{"formula": "DyCl3", "sg": "C2/m", "xc": "r²SCAN+rVV10", "average volume per atom [Å³/atom]": 29.8, "lab value": "DyCl3 (Cmcm): volume 23.97 Å³/atom (diffraction)"}
{"formula": "rock-salt ScSe", "sg": "Fm-3m", "xc": "r2SCAN", "ρ [g/cc]": 5.06, "decomposition energy (negative if stable) [meV atom⁻¹]": 33, "cohesive energy [eV atom⁻¹]": 5.08, "density of states at the Fermi level [per eV per atom]": 0.60}
{"formula": "Ho3SnN", "sg": "Pm-3m, no. 221", "xc": "r²SCAN+rVV10", "remark": "4f moments left out", "total magnetic moment per atom [Bohr magnetons per atom]": 0.00}
{"formula": "TlAs", "sg": "F-43m, no. 216", "case": "(210) slab", "xc": "r2SCAN", "VBM depth below vacuum [eV]": 4.43}
{"formula": "B2 zirconium cobalt", "sg": "Pm-3m, no. 221", "case": "spin-paired calculation", "xc": "r2SCAN", "average volume per atom [Å³/atom]": 15.8, "lab value": "ZrCo (Pm-3m): volume 16.29 Å³/atom (diffraction)"}
{"formula": "PtSnTe", "sg": "Pca2_1, no. 29", "xc": "r²SCAN+rVV10", "B0 [GPa]": 112}
{"formula": "RaAl(BO3)F2", "sg": "P-62c, no. 190", "xc": "r2SCAN", "elastic shear modulus [GPa]": 39, "modulus of elasticity [GPa]": 101}
{"formula": "ordered Mg0.25Zn0.75O", "sg": "Cm, no. 8", "xc": "r2SCAN", "remark": "without LO-TO splitting", "maximum zone-center phonon frequency (no LO-TO splitting) [1/cm]": 552}
{"formula": "CrAsS3", "sg": "C2/m", "xc": "r²SCAN+rVV10", "formation energy [eV atom⁻¹]": -0.53}
{"formula": "Ti2SiC MAX phase", "xc": "r²SCAN, from the Fermi surface", "mean free-carrier plasma frequency ωpl [eV]": 4.78}
{"formula": "Dy2Pd2In", "sg": "P4/mbm, no. 127", "xc": "r²SCAN with the coupling to phonons", "linear specific heat coefficient γel (r2SCAN, incl. any SOC correction) [mJ/(mol K²)]": 7.71}
{"formula": "AgS", "sg": "C2/m, no. 12", "xc": "optB86b-vdW", "average volume per atom [Å³/atom]": 20.8}
{"formula": "6H-carborundum", "case": "temperature: 300, grain: 1", "xc": "Boltzmann equation in r²SCAN", "average lattice thermal conductivity at 300 K from the Boltzmann transport equation with r2SCAN [W/m-K]": 369.56, "lattice contribution to the thermal conductivity along the least conducting axis at 300 K, calculated by solving the BTE with the r²SCAN functional [W/m-K]": 267.32, "ratio of maximum to minimum directional lattice thermal conductivity at 300 K from the Boltzmann transport equation with the r2SCAN functional": 1.57, "average phonon linewidth-to-frequency ratio at 300 K from the Boltzmann transport equation with r2SCAN [%]": 0.13, "r2SCAN BTE coherent share of κ_lat at 300 K [%]": 0.20, "κl,avg at T = 300 K and grain size d = 1 nm from r²SCAN Boltzmann transport calculations [W/m-K]": 2.83, "lab value": "thermal conductivity 4.9 W/(cm K), or 490 W/(m K) (6H, 298 K)"}
{"formula": "Gd3FeO6", "sg": "Cmc21", "xc": "r2SCAN", "piezoelectric charge coefficient d33 along the direction of its maximum [pC/N]": 2.0, "maximum longitudinal piezoelectric constant e33 [C m⁻²]": 0.22, "highest e31,f of a substrate-clamped film [C m⁻²]": 0.28, "hydrostatic piezoelectric charge coefficient [pC/N]": 0.343, "lowest eigenvalue of the piezoelectric strain tensor d_3jk (field along polar axis 3) [pC/N]": -1.3, "maximum shear piezoelectric coefficient [pC/N]": 4.6}
{"formula": "ordered Zr0.25Ti0.75N", "sg": "R-3m, no. 166", "xc": "r2SCAN", "average volume per atom [Å³/atom]": 10.1}
{"formula": "Mg2GaCr3S8", "sg": "R-3m, no. 166", "xc": "HSE06", "calculated smallest direct gap [eV]": 2.38, "calculated band gap with SOC [eV]": 2.36}
{"formula": "ordered Mg0.5Zn0.5Te", "sg": "P-4m2, no. 115", "xc": "r²SCAN+rVV10 with independent particles and HSE06's gap", "polarization anisotropy of the absorption onset [eV]": 0.04, "ion-clamped dielectric constant within the independent-particle approximation (IPA)": 6.18, "maximum theoretical power conversion efficiency (PCE) of a solar absorber layer 500 nm thick [%]": 10.4, "α(589 nm) [per μm]": 0.00}
{"formula": "BiCdO2Cl", "sg": "P21/m", "xc": "r²SCAN+D4", "average volume per atom [Å³/atom]": 18.7, "lab value": "volume 18.65 Å³/atom (293 K, diffraction)"}
{"formula": "benitoite-type barium zirconium trisilicate", "xc": "r2SCAN", "B0 [GPa]": 109}
{"formula": "Mg3TeO6", "sg": "R-3", "xc": "r2SCAN", "ρ [g/cc]": 4.47, "decomposition energy (negative if stable) [meV atom⁻¹]": -49, "cohesive energy [eV atom⁻¹]": 4.78, "lab value": "density 4.45 g/cm³ (single crystal, X-ray density, X-ray diffraction)"}
{"formula": "Mg2PbN", "sg": "P6_3/mmc, no. 194", "xc": "r2SCAN", "elastic shear modulus [GPa]": 25, "modulus of elasticity [GPa]": 67}
{"formula": "Y5GeTe5", "sg": "C2/m, no. 12", "xc": "r2SCAN", "minimum ħω_p over polarizations [eV]": 2.42, "middle principal plasma frequency normalised by the highest": 0.90, "flat-surface absorptance averaged over the solar spectrum [%]": 69, "visible light transmission (VLT) at 10 nm film thickness [%]": 54, "Q_LSP (−ε′/ε″) at 633 nm": 0.00, "power reflection coefficient at 633 nm [%]": 28}
{"formula": "La3YO6", "sg": "R-3, no. 148", "xc": "Boltzmann equation in r²SCAN", "relative coherence contribution to the lattice thermal conductivity at 300 K (r2SCAN) [%]": 5.74, "ratio of maximum to minimum directional lattice thermal conductivity at 300 K from the Boltzmann transport equation with the r2SCAN functional": 1.16, "lattice contribution to the thermal conductivity along the least conducting axis at 300 K, calculated by solving the BTE with the r²SCAN functional [W/m-K]": 6.59, "mean phonon Γ/ω (r2SCAN, 300 K) [%]": 2.2, "average lattice thermal conductivity at 300 K from the Boltzmann transport equation with r2SCAN [W/m-K]": 7.28}
{"formula": "K2SiP2", "sg": "Ibam, no. 72", "xc": "HSE06", "calculated band gap Eg [eV]": 1.97}